GGA-PBEsol gives orthorhombic SrLaRu [Cmcm] an enthalpy of formation of 0.0 eV per atom.
GGA-PBEsol gives trigonal InAl₃Sb₃As [P3m1] an enthalpy of formation of -0.1 eV per atom.
r²SCAN gives B2 CoZr [Pm-3m] (remark: not the ground state) an enthalpy of formation of -0.3 eV per atom. In the lab, it shows a formation enthalpy of -71.6 kJ/mol, or -0.371 eV/atom (298 K, direct synthesis calorimetry).
PBEsol+D3(BJ) predicts that monoclinic KH₂N [P2₁/m] (remark: doubtful: it includes the strain energy of another functional's geometry) has an enthalpy of formation of -0.5 eV per atom. Experimentally, it has a formation enthalpy of -128.9 kJ/mol (single crystal, 298 K).
PET-OMat-S+D3(BJ) (machine-learned potential) predicts that monoclinic Bi₂Sb₂SeSTe₄ [P2/m] has an enthalpy of formation of -0.3 eV per atom.
r²SCAN predicts that Ca2RuZn3 [R-3m] has an enthalpy of formation of -0.3 eV per atom.
r²SCAN gives MgHfGa6 [P4/mmm] an enthalpy of formation of -0.2 eV per atom.
r2SCAN+rVV10 gives monoclinic BiSbSeTe₂ [P2/m] an enthalpy of formation of -0.3 eV per atom.
PET-OMAD-S (machine-learned potential) gives InGa2Sb3 [Cmc21] an enthalpy of formation of -0.1 eV per atom.
MACE-MPA-0 (machine-learned potential) predicts that Cs2Sn2PSb [P3m1] has an enthalpy of formation of -0.3 eV per atom.
DFT-LDA gives rhombohedral MgSc₂O [R3m] (remark: doubtful: it includes the strain energy of another functional's geometry) an enthalpy of formation of -1.7 eV per atom.
optPBE-vdW gives trigonal MgZn₅S₄Se₂ [P3m1] an enthalpy of formation of -0.9 eV per atom.